Simulation summary

Task: estimate the PET-MAD-S 1.6+D3(BJ) (machine-learned potential) result for ordered Al$_{0.75}$Ga$_{0.25}$As in No. 215.
Answer: volume 22.6 Å³/atom

Q: What does Stillinger-Weber (force field) give for ordered CdS$_{0.5}$Te$_{0.125}$Se$_{0.375}$ in No. 156?
A: The volume is 26.9 Å³/atom.

Q: What does GGA-PBEsol give for Sc5AlN6 in P31m?
A: The volume is 12.7 Å³/atom.

Task: estimate the r2SCAN+D3(BJ) result for ordered PtS$_{0.5}$Se$_{1.5}$ in No. 6.
Answer: volume 20.4 Å³/atom

Task: estimate the Stillinger-Weber (force field) result for HgCdSTe in P3m1.
Answer: volume 29.1 Å³/atom

Task: estimate the PW91 result for ordered Cs$_{0.5}$K$_{0.5}$Cl in No. 123.
Answer: volume 38.8 Å³/atom

Q: What does PBE+D3(BJ) give for In$_{3}$Ga$_{3}$S$_{2}$Se$_{4}$ in No. 8?
A: The volume is 25.7 Å³/atom.

Task: estimate the DFT-LDA result for Fe$_{2}$CoNi in No. 123.
Answer: volume 10.6 Å³/atom

Q: What does DFT-LDA give for TiGeO$_{4}$ in No. 109?
A: The volume is 9.7 Å³/atom.

Task: estimate the GGA-PBE result for LiPdGa$_{2}$ in No. 225.
Answer: volume 14.8 Å³/atom
Experimentally, it has a volume of 13.87 Å³/atom (diffraction).

Q: What does PET-MAD-S 1.6 (machine-learned potential) give for TiGeSi in C2/c?
A: The volume is 14.8 Å³/atom.

Task: estimate the GGA-PBEsol result for rock-salt BaS in No. 225.
Answer: volume 31.9 Å³/atom
Experimentally, it has a volume of 32.58 Å³/atom (diffraction).